First-principles data

| compound | symmetry | system | theory | result | expt. |
|---|---|---|---|---|---|
| spinel CoFe2O4 | Fd-3m | pH: 7 | a Pourbaix diagram (r2SCAN+U, with tabulated energies of ions and oxides) | Pourbaix decomposition energy at pH 7 and 1.23 V 0.06 eV atom⁻¹; fraction of non-O, non-H atoms dissolved or released as gas at pH 7 and 1.23 V 0.0 %; volume ratio of oxygen-containing solid products to the parent phase at pH 7 and 1.23 V 1.1 | - |
| Rb3Sb7 | R3m | - | r2SCAN+rVV10 | theoretical density 4.00 g/cc; energy above the lowest-energy combination of other phases 108 meV atom⁻¹; cohesive energy 2.46 eV atom⁻¹ | - |
| Mn2PdF6 | P42/mnm | - | HSE06 hybrid DFT | Eg (HSE06) 2.94 eV | - |
| FeCr2S4 | Fd-3m | - | DFT (PBEsol) | E_f -0.6 eV atom⁻¹ | formation enthalpy = -488 kJ/mol (at 298 K, by galvanic cell measurements) |
| SrLu3Ni2Ge6 | P6/mmm | - | r2SCAN meta-GGA | E_f -0.7 eV atom⁻¹ | - |
| Br2O | I41/amd | - | r2SCAN+D4 | net magnetization 0.0 Bohr magnetons per atom | - |
| Ra2P2PoS5 | P-1 | - | r2SCAN+rVV10 | first-step mass loss due to S release 1.8 % | - |
| SrIn2P2 | P63/mmc | - | HSE06 hybrid DFT | E_f -0.7 eV atom⁻¹ | - |